- ordered LiIn$_{0.25}$Ga$_{0.75}$Se$_2$ [R3m, rhombohedral]: MACE-MPA-0+D3(BJ) (machine-learned potential) Θ$_D$ (elastic) 209.0 K
- ZnGe$_2$O$_5$ [Cmcm, orthorhombic]: GGA-PBE Θ$_D$ (elastic) 508.5 K
- Ca3Ag3As2P [P-62m]: SevenNet-0 (machine-learned potential) Θ$_D$ (elastic) 242.9 K
- Ba2SrCaTi4O12 [I4/mmm]: MACE-MPA-0 (machine-learned potential) Θ$_D$ (elastic) 619.9 K
- ordered MgS$_{0.75}$Te$_{0.25}$ [Pm, monoclinic]: MACE-MPA-0 (machine-learned potential) Θ$_D$ (elastic) 285.5 K
- SnSi2Ge3 [Imm2]: PET-OMAD-S (machine-learned potential) Θ$_D$ (elastic) 314.3 K
- CdInAlO4 [R3m]: GGA-PBE Θ$_D$ (elastic) 375.6 K
- CdPdO$_2$ (cadmium palladium oxide) [Pmna, orthorhombic]: GGA-PBE Θ$_D$ (elastic) 250.3 K
- ordered CdSe$_{0.75}$S$_{0.25}$ [P-43m, cubic]: GGA-PBEsol Θ$_D$ (elastic) 188.4 K
- ordered Si$_{1.5}$Ge$_{0.5}$C [Imm2, orthorhombic]: PET-OMAD-S (machine-learned potential) Θ$_D$ (elastic) 738.1 K
- BaSrTiPbO$_6$ [Pmm2, orthorhombic]: GGA-PBE (remark: doubtful) Θ$_D$ (elastic) 371.5 K
- ordered Al$_{0.5}$Ga$_{0.5}$Sb [P-4m2, tetragonal]: PET-OMAD-S (machine-learned potential) Θ$_D$ (elastic) 257.1 K
- Hf$_2$PtNiSn$_2$ intermetallic [R3m, rhombohedral]: GGA-PBEsol Θ$_D$ (elastic) 309.2 K
- CuAu-ordered InGaP2 [P-4m2]: DFT-LDA Θ$_D$ (elastic) 358.9 K
- Hf2MoWO10 [Pm]: MACE-MPA-0 (machine-learned potential) Θ$_D$ (elastic) 196.7 K
- ordered Al$_2$Sn$_{0.5}$Si$_{0.5}$O$_5$ [Amm2, orthorhombic]: r²SCAN Θ$_D$ (elastic) 745.3 K
- ordered Ta$_{0.5}$Nb$_{0.5}$ [P2$_1$/m, monoclinic]: GGA-PBEsol Θ$_D$ (elastic) 266.3 K [measured: Ta0.5Nb0.5 (alloy, Im-3m): Debye temperature = 239 K (calorimetric, T³ term of normal-state heat capacity)]
- TiMoSi$_2$ (titanium molybdenum silicide) [P-6m2, hexagonal]: GGA-PBEsol Θ$_D$ (elastic) 535.3 K
- ordered In$_{0.25}$Al$_{0.75}$Sb [Pmm2, orthorhombic]: MACE-MPA-0 (machine-learned potential) Θ$_D$ (elastic) 235.1 K
- TiV2TaO8 [Pm]: MACE-MPA-0 (machine-learned potential) Θ$_D$ (elastic) 421.9 K
- Hf3NiSi4 [Pm]: PET-OMat-S (machine-learned potential) Θ$_D$ (elastic) 302.5 K
- TaNbN (tantalum niobium nitride) [P3m1, trigonal]: GGA-PBEsol Θ$_D$ (elastic) 464.4 K
- Cu2GaBSe4 [I-4]: PBE+D3(BJ) Θ$_D$ (elastic) 304.0 K
- ordered Ba$_{0.5}$Sr$_{0.5}$TeO$_3$ [Pm, monoclinic]: GGA-PBEsol Θ$_D$ (elastic) 234.3 K